Simulation summary

Compound  Space group  Method  Result  experiment
Rb2Cu2TiS4  P42/mcm  PBEsol  unit-cell parameter a 5.523 Å; c-axis lattice parameter 13.099 Å  a = 5.605, c = 13.154 Å (153 K, X-ray diffraction)
Cu2MgSiS4  Pmn21  MS2  unit-cell parameter a 7.536 Å; lattice parameter b 6.393 Å; c-axis lattice parameter 6.168 Å  a = 7.563, b = 6.448, c = 6.179 Å (293 K, diffraction, on the paper's own axes)
La4FeSb2Se10  Pbcm  B3LYP  unit-cell parameter a 16.009 Å; lattice parameter b 8.204 Å; c-axis lattice parameter 14.165 Å  a = 15.596, b = 7.869, c = 13.96 Å (293 K, diffraction, on the paper's own axes)
Nd2Zr2O7 (neodymium zirconate)  Fd-3m  revPBE+D3  unit-cell parameter a 10.707 Å  a = 10.66 Å (pyrochlore, single crystal, 6 K, neutron diffraction)
CuB2O4 (copper metaborate)  I-42d  r2SCAN+rVV10  unit-cell parameter a 11.461 Å; c-axis lattice parameter 5.609 Å  a = 11.506, c = 5.644 Å (diffraction)
magnesiochromite (magnesium chromite)  -  r2SCAN+U  unit-cell parameter a 8.346 Å  a = 8.319 Å (cubic spinel, powder, 300 K, X-ray diffraction)
Rb3Ta2AsS11  Cc  HSEsol  unit-cell parameter a 14.411 Å; lattice parameter b 13.005 Å; c-axis lattice parameter 9.590 Å; ∠(a, c) 98.52 °  -
aragonite-type lead carbonate  -  vdW-DF2  unit-cell parameter a 6.338 Å; lattice parameter b 5.315 Å; c-axis lattice parameter 8.684 Å  a = 5.19 Å (oP20, on the paper's own axes)
InBr  Cmcm  rev-vdW-DF2  unit-cell parameter a 4.508 Å; lattice parameter b 12.339 Å; c-axis lattice parameter 4.624 Å  a = 4.46, b = 12.39, c = 4.73 Å (diffraction, on the paper's own axes)
V5Si3  I4/mcm  r2SCAN+D4  unit-cell parameter a 9.328 Å; c-axis lattice parameter 4.683 Å  a = 9.431, c = 4.756 Å (tetragonal)
cotunnite-type barium hydride  -  revTPSS  unit-cell parameter a 6.740 Å; lattice parameter b 4.154 Å; c-axis lattice parameter 7.805 Å  a = 6.792, b = 4.168, c = 7.858 Å (diffraction, on the paper's own axes)
half-Heusler LuPtBi  -  optB88-vdW  unit-cell parameter a 6.668 Å  a = 6.578 Å (single crystal, X-ray diffraction)